CuO (copper(II) oxide) (P4_2/mmc, #131) was studied in DFT-r2SCAN, where its volume equals 11 Å³/atom. Measurements on CuO (C2/c) find a volume of 9.85 Å³/atom (diffraction).

A random alloy of SrRu1.5As0.5O6 (P-31m) was studied in DFT-r2SCAN, where its volume equals 13 Å³/atom.

PrVO3 (P2_1/c, #14) was studied in r2SCAN+U, where its volume equals 12 Å³/atom. Experimentally, PrVO3 (Pm-3m) has a volume of 11.77 Å³/atom (diffraction).

Within DFT-r2SCAN, a substitutionally disordered alloy of Sr0.5Ca0.5Ta2O6 (Pnma, #62) is found to have a volume of 13 Å³/atom.